Calculated properties

trigonal HgCd5Se4Te2 in #156 (uniaxial strain ∥ [11-20]: +1.5%) was studied in rev-vdW-DF2, where its mean atomic volume equals 32.2 Å³ per atom. Within HSE06, YAg4In in F-43m (remark: doubtful: it includes the strain energy of another functional's geometry) is found to have an E_f of -0.27 eV/atom. Within PBEsol, tetragonal SnZn2Al3 in #123 is found to have a bulk modulus K of 70 GPa. Ta3VN2 in P3m1 was studied in PBEsol, where its intrinsic resistivity at 300 K equals 17.6 micro-ohm cm. tetragonal InLaLi2O4 in #121 was studied in PBEsol, where its effective mass of electrons equals 0.52 mₑ. Within r2SCAN, La2YCu3O6 in C2/m is found to have a density of 5.280 g/cc, a mean NN distance of 1.947 angstrom, an a of 6.481 angstrom, a lattice parameter b of 11.23 angstrom, a unit-cell edge length c of 6.047 angstrom and an angle β between the conventional lattice vectors a and c of 110.9 deg. cubic GaIr2V in #225 was studied in PBEsol, where its average DOS within approximately ±0.2 eV of the Fermi level equals 1.218 states/eV per atom, its mean Fermi velocity ⟨vF⟩ equals 1.618 10⁵ m/s, its spin polarisation in the vicinity of the Fermi level equals 71.30 % and its largest local spin magnetic moment μ_spin equals 1.273 μB. tetragonal ZnHgMg2S4 in #115 was studied in HSE06, where its calculated bandgap equals 2.65 eV. orthorhombic Cd3HgO4 in #47 (uniaxial strain ∥ [010]: +3%) was studied in r2SCAN, where its calculated bandgap equals 0.00 eV. Within optB88-vdW, monoclinic GaSn2CuO4 in #12 (uniaxial strain ∥ [001]: +1%) is found to have an energy relative to the unstrained structure of 0.615 meV atom⁻¹ and a stress along the uniaxial loading direction (positive for tension) of 1.347 GPa. Within PBEsol, ScRh2NiB in P4/mmm is found to have an average DOS within approximately ±0.2 eV of the Fermi level of 0.062 states/eV per atom. As measured, unstrained K2HgSnSe4 (I-42m) has a volume of 28.27 Å³/atom (diffraction). Within PBEsol, K2HgSnSe4 in I-42m (-1.5% biaxial strain in the (001) plane) is found to have a mean atomic volume of 27.2 Å³ per atom. Within rev-vdW-DF2, rhombohedral Sb2S2Te in #166 is found to have a bulk modulus K of 35 GPa. Within HSE06, tetragonal Cu2BaAs2 in #129 is found to have a mean atomic volume of 20.0 Å³ per atom. Within vdW-DF-cx, WOF4 in I4 (remark: without LO-TO splitting) is found to have a highest Γ-point phonon frequency of 868 cm^-1. Sc2ZrN3 in P-3m1 was studied in HISS, where its calculated bandgap equals 0.00 eV. Within r2SCAN, tetragonal CoNbTiSi2 in #119 (under 7.5 GPa pressure) is found to have a relative volume change of -4.440 %. Within r2SCAN, tetragonal In5As4Sb in #119 (uniaxial strain ∥ [001]: +1.6%) is found to have a mean atomic volume of 29.9 Å³ per atom. In experiments on ZnK2Te2 (Ibam), the band gap is 3.0 eV (powder, optical). orthorhombic ZnK2Te2 in #72 was studied in r2SCAN+D4, where its calculated direct band gap equals 2.565 eV. Within r2SCAN, Ga3Al3As2Sb4 in P3m1 is found to have a softest optical mode frequency at q = 0 (negative if unstable) of 33.03 cm^-1. tetragonal Mn4Pd3Pt in #139 (uniaxially strained by -3.6% along [100], zero transverse strain) was studied in PBEsol, where its magnetic moment equals 0.00 μB/atom. InAlP2 in P3m1 (-1.5% biaxial strain in the (0001) plane) was studied in r2SCAN, where its out-of-plane strain ε⊥ for the (0001) orientation equals 0.740 %. Within HSE06, tetragonal AgW2Ta2 in #139 (lattice fixed to that of Ta2W2Ru) (remark: without LO-TO splitting) is found to have a highest Γ-point phonon frequency of 208 cm^-1. tetragonal SnMnSr2O6 in #87 ((001) in-plane biaxial strain of -1.2%) was studied in r2SCAN+rVV10, where its mean atomic volume equals 11.8 Å³ per atom. Ag2CuMg in Pmm2 was studied in HSE03 (remark: without LO-TO splitting), where its highest Γ-point phonon frequency equals 247 cm^-1. Within r2SCAN, tetragonal RhTa in #123 is found to have an E_f of -0.50 eV/atom. tetragonal Ru2CaGe2 in #139 was studied in LDA, where its E_f equals -0.53 eV/atom. Within PBEsol, tetragonal Zn2PdY3 in #123 is found to have an elastic stiffness constant C33 of 109.0 GPa, an elastic stiffness constant C44 of 41.93 GPa, a Poisson's ratio (Hill) of 0.289, a polycrystalline longitudinal sound velocity of 4.405 km s⁻¹, a polycrystalline transverse sound velocity of 2.398 km s⁻¹ and a ΘD (elastic) of 286.9 K. CoPdNi4 in P2/m was studied in r2SCAN, where its magnetic moment equals 0.90 μB/atom. orthorhombic AlCsSeS in #40 was studied in r2SCAN50, where its calculated direct band gap equals 6.446 eV. Within PBEsol, trigonal TlCdCsCl6 in #149 ((0001) in-plane biaxial strain of +1.5%) is found to have a mean atomic volume of 34.2 Å³ per atom. Within PET-MAD-S 1.6 (machine-learned potential), monoclinic Cu3GaSc2O6 in #12 is found to have a polycrystalline transverse sound velocity of 3.220 km s⁻¹ and a ΘD (elastic) of 468.7 K.